DFT results

At the PET-OMAD-S (machine-learned potential) level, rock-salt tantalum carbide (+1.6% biaxial (001) strain at constant perpendicular cell length) (remark: without LO-TO splitting) shows a highest-frequency Γ mode without LO–TO splitting of 567 1/cm. At the r2SCAN level, WC-type niobium nitride shows a density of states within about 0.4 eV of the Fermi energy of 0.102 states/eV per atom. According to PBEsol, rhombohedral thallium bismuth telluride (R-3m, #166) (remark: without LO-TO splitting) has a highest-frequency Γ mode without LO–TO splitting of 108 1/cm. According to GFN1-xTB (tight binding), tetragonal TiSi3C4 (P-4m2, #115) has an elastic tensor component C13 of 133.3 GPa, an elastic tensor component C33 of 259.0 GPa, an elastic tensor component C44 of 83.75 GPa, a Hill-averaged Poisson ratio of 0.299, a polycrystalline longitudinal elastic wave velocity v_l of 9.513 km s⁻¹ and a polycrystalline shear wave velocity of 5.092 km s⁻¹. When SbCuS2 (Pnma) is measured, the smallest direct gap is 1.6 eV (300 K, optical absorption). At the r2SCAN level, trigonal SbCuS2 (P3m1, #156) shows a calculated minimum direct band gap of 0.542 eV. According to PBEsol, trigonal GaBP2 (P3m1, #156) (-2% isotropic strain within the (0001) plane) has a unit cell dimension a of 3.417 Å, a c lattice constant of 5.943 Å, a crystal density of 3.937 g/cm3, an average nearest-neighbour interatomic distance of 2.058 Å, a minimum first-shell distance around Ga of 2.230 Å and a maximum first-shell Ga–neighbour separation r_max of 2.327 Å. At the GFN1-xTB (tight binding) level, Ge5Si (P3m1) (+2.25% biaxial strain in the (11-20) plane, other dimensions held) shows a strain-induced change in total energy of 11.51 meV atom⁻¹ and an average in-plane normal stress (+ tensile, − compressive) of 3.181 GPa. According to PBE, hexagonal nickel antimonide (under 5 GPa pressure) has a density of states within about 0.2 eV of the Fermi energy of 0.467 states/eV per atom. At the PBEsol level, vacancy-ordered double perovskite cesium tellurium iodide (under 0.5 GPa pressure) shows a minimum optical phonon frequency ω_min at the Γ point (imaginary modes negative) of 13.80 1/cm. Experimentally, NbAs (I41md) has a volume of 17.39 Å³/atom (diffraction). At the LDA level, hexagonal niobium arsenide (P6_3/mmc, #194) shows a mean atomic volume of 17.2 Å3/atom. At the GW (G0W0@PBE) level, brucite MgH2O2 (uniaxially strained by +1% along [11-20], zero transverse strain) shows a calculated minimum direct band gap of 7.382 eV. In the lab, unstrained ZnSe (zinc blende, F-43m) shows a highest zone-centre phonon of 205 cm⁻¹ (powder, 300 K, Raman scattering). According to PBE, cubic zinc selenide (+1% isotropic strain within the (111) plane) (remark: without LO-TO splitting) has a highest-frequency Γ mode without LO–TO splitting of 193 1/cm. Experimentally, CsAu (Pm-3m) has an optical gap of 2.6 eV (optical absorption). According to HSE06@PBE, cubic cesium auride (Pm-3m, #221) has a calculated energy band gap of 0.99 eV. According to mBJ, trigonal AlBN2 (P3m1, #156) has a calculated energy band gap of 5.66 eV. At the PBEsol level, rhombohedral GeSnSSe (R3m, #160) shows a formation enthalpy of -0.34 eV/atom. When unstrained SiC (6-layer polytype, P63mc) is measured, the volume is 10.36 Å³/atom (diffraction). According to PBEsol, 6H-silicon carbide (uniaxial strain ε = -0.8% along [0001]) has a mean atomic volume of 10.3 Å3/atom.